Simulation summary

As2Cd2LaLi2Sb2Sc in P-3m1 | PBEsol | K0 58 GPa
zinc blende beryllium telluride | r²SCAN | K0 59 GPa; vs expt.: bulk modulus = 66.8 GPa (zinc blende (B3), powder, 300 K)
iron oxyfluoride in Pmn21 | r2SCAN+U | K0 153 GPa
Br3I3NbTl in R3 | r2SCAN+rVV10 | K0 11 GPa
FeMnSiV in F-43m | r²SCAN | K0 279 GPa
Bi8F6Ti in P1 | r²SCAN | K0 19 GPa
AlSiCN in Pmn21 | r2SCAN+rVV10 | K0 220 GPa
CaNaO6TaTi in Pc | r²SCAN | K0 161 GPa
PbPtS in P213 | r²SCAN | K0 111 GPa
cobalt(II) sulfide in P63mc | r²SCAN | K0 69 GPa
Mg2N7Ti5 in C2/m | r²SCAN | K0 256 GPa
Sr4Pt5Cd in C2/m | PBEsol | K0 84 GPa
orthorhombic lanthanum gallate in Pnma | r²SCAN | K0 180 GPa; vs expt.: bulk modulus = 165 GPa (second-order Birch-Murnaghan fit to published V-P data)
As2La4NdO6P2Ru4 in I4/mmm | r²SCAN | K0 89 GPa
PtSe in P42/m | r²SCAN | K0 132 GPa
DyMg2Zn in F-43m | r²SCAN | K0 53 GPa
AlGeMo in P3212 | r²SCAN | K0 176 GPa
Rb3Y2ScSe6 in C2/m | r²SCAN | K0 40 GPa
B2C6Li3 in Fmm2 | PBEsol | K0 166 GPa
F2KNbO2 in Ama2 | r²SCAN | K0 51 GPa
MnP-type palladium monogermanide | r²SCAN | K0 137 GPa
Ta2Mo4C3N3 in P-62m | r²SCAN | K0 361 GPa
Al2Ca3Ge3O12 in I41/acd | r²SCAN | K0 159 GPa
KGeB3 in R-3m | r²SCAN | K0 91 GPa